Formula	Space group	Theory	Remark	Result	observed
Ba2GeN4Si	Cmc21, No. 36	r2SCAN	-	bulk modulus 100 GPa	-
Ga2S5Sn2(100) slab	Pna21, No. 33	r2SCAN	-	ionization potential 5.30 eV	-
Sr21Sm2O24	P2/m	r2SCAN	-	formation energy -3.04 eV/atom	-
Cu3TaTe4	P3m1, No. 156	r2SCAN+rVV10	the magnetic order is undecided	magnetic moment 0.06 μB/atom	-
As2O5	C2/c, No. 15	DD-RSH-CAM with spin-orbit coupling	-	theoretical excess of the least direct gap over the band gap by DD-RSH-CAM 0.19 eV	-
BaHfS3	Pnma	r2SCAN	-	shear modulus 39 GPa; Young's modulus 101 GPa	-
ClN47W24	P1, No. 1	r2SCAN	-	formation energy -0.29 eV/atom	-
CuKO2	Pnma, No. 62	r2SCAN+U	-	volume 17.5 Å³/atom	CuKO2 (Cmcm): volume 17.39 Å³/atom (diffraction)